formula & space group & system & measured & theory & remark & result \\
\hline
CrFeTe₂ (010) & No. 44 & 5.7 Å thick film & - & AM05 & - & electronic density of states near the Fermi level (within about 0.2 eV) 0.706 states/eV per atom; spin polarization near the Fermi level 4.37 %; maximum site-projected spin moment 4.214 Bohr magnetons \\
TiNbCuAl5 & P4/mmm & neutral Cu vacancy, 32-atom cell & - & GGA-PBEsol & - & electronic density of states near the Fermi level (within about 0.4 eV) 0.707 states/eV per atom \\
TiRhCoAl (110) & No. 99 & 6.4 Å thick film & - & GGA-PBEsol & - & E_vac − E_F 4.7 eV \\
CrMoCN & No. 156 & - & - & r²SCAN & doubtful & electronic density of states near the Fermi level (within about 0.4 eV) 0.467 states/eV per atom \\
YPtSn & No. 216 & - & - & SCAN & - & theoretical band gap 0.0 eV \\
K₂PdBrCl₃ & No. 38 & - & - & GGA-PBEsol & - & static ε_r 5 \\
monoclinic indium tantalate (010) & - & 11.6 Å thick film & - & BLYP & - & E_vac − E_CBM 3.6 eV \\
SrAl4 & - & (100) film, about 9 Å thick, with Ba for the outermost Sr & - & PBE+D4 & doubtful & electronic density of states near the Fermi level (within about 0.2 eV) 0.444 states/eV per atom \\
Li₈Na₄HgPb₃ & No. 221 & - & - & r²SCAN & - & crystallographic density D_x 4.775 g/cc; average nearest-neighbour interatomic distance 2.949 Å; cell length a 6.961 Å; Pb–neighbour distance averaged over the 8 closest atoms 2.973 Å; Hg–neighbour distance averaged over the 8 closest atoms 3.146 Å \\
SrAg₂As₂ (100) & No. 129 & 4.4 Å thick film & - & LDA & doubtful: it includes the strain energy of another functional's geometry & γ_surf 0.8 J/m^2 \\
AlNbCSi & No. 160 & neutral Al antisite on the Si site, 28-atom supercell & - & GGA-PBEsol & - & electronic density of states near the Fermi level (within about 0.4 eV) 0.287 states/eV per atom \\
Ge3Si3N8 & R3 & Ga substituting for Si, 1 in 6 & - & PET-OMat-S (machine-learned potential) & - & substitution energy 2.4 eV \\
WAlN₂ (11-20) & No. 156 & 4.5 Å thick film & - & r²SCAN & doubtful: it includes the strain energy of another functional's geometry & γ_surf 1.7 J/m^2 \\
FePtNi & No. 156 & - & - & GGA-PBE & - & cell length a 2.673 Å; length of lattice vector c 6.362 Å; crystallographic density D_x 13.06 g/cc; average nearest-neighbour interatomic distance 2.547 Å; shortest interatomic contact 2.483 Å \\
Rb₂Mg₂Br₃I₃ & No. 187 & - & - & r²SCAN & doubtful: it includes the strain energy of another functional's geometry & heat of formation -1.8 eV atom⁻¹ \\
costibite cobalt antimony sulfide & No. 31 & substitutional Fe on the Co site, 1 in every 8 substituted & - & revPBE & doubtful & electronic density of states near the Fermi level (within about 0.4 eV) 0.287 states/eV per atom \\
SnSiO₄ (110) & No. 141 & 4.6 Å thick film & - & revPBE+D3(BJ) & - & E_vac − E_CBM 6.2 eV \\
Ru₂FePb (110) & No. 225 & 11.0 Å thick film & - & PET-OMat-S (machine-learned potential) & - & γ_surf 1.4 J/m^2 \\
NaCl-type tin selenide (110) & - & 8.4 Å thick film & SnSe (orthorhombic (GeS-type, Pnma)): electron affinity 4.03 eV ((100) face, photoemission plus optical absorption) & SCAN & - & E_vac − E_CBM 3.8 eV \\
Cd2AsI & P3m1 & - & - & PBE+D3(BJ) & - & B_0 27 GPa \\
dinickel germanide (Ni₂Ge) & No. 194 & - & - & revPBE & - & theoretical band gap 0.0 eV \\
Ag2GeS3 & Cmc21 & (100) surface, 11.7 Å film & - & GGA-PBEsol & - & E_vac − E_CBM 4.5 eV \\
SiGe₅N₈ & No. 6 & neutral Ge-site vacancy (site 4 of 5), 28-atom supercell & - & rSCAN & - & total magnetic moment per cell 3.999 Bohr magnetons; maximum site-projected spin moment 0.785 Bohr magnetons \\
trirutile lithium hexafluorotitanate & - & - & - & r²SCAN+D3(BJ)-ATM & - & heat of formation -3.5 eV atom⁻¹ \\
Rb2MnS2 & Ibam & - & - & optB86b-vdW+U & not the ground state & maximum site-projected spin moment 4.499 Bohr magnetons \\
BaSrHfZrO6 & Pmmm & - & - & GGA-PBEsol & - & theoretical band gap 3.3 eV \\
InGaSeTe & No. 156 & two-dimensional structure, 1 layer thick & - & HSE06@PBE & doubtful & E_vac − E_CBM 4.5 eV \\
GeSi9 & R3m & neutral Si vacancy (site 8 of 9), 40-atom cell & - & GGA-PBEsol & - & average outward breathing displacement of the defect's nearest neighbours -0.346 Å; maximum host-atom displacement 0.752 Å \\
HfZrN₂ & No. 123 & - & - & r²SCAN & - & transverse elastic wave velocity in the polycrystal 3.975 km/s; Debye temperature Θ_D from the average sound velocity 577.6 K \\
ZrTiGe₂Si₂ & No. 5 & substitutional As on the Si site (14-fold site), 1 in every 12 substituted & - & PET-OMat-S (machine-learned potential) & - & substitution energy -0.3 eV \\
Ga₂AsSb (11-20) & No. 156 & 8.4 Å thick film & - & r²SCAN & - & γ_surf 0.5 J/m^2 \\
calcium oxide (CaO) & - & - & volume 13.92 Å³/atom (298 K, diffraction) & GGA-PBEsol & - & volume 14 A^3/atom \\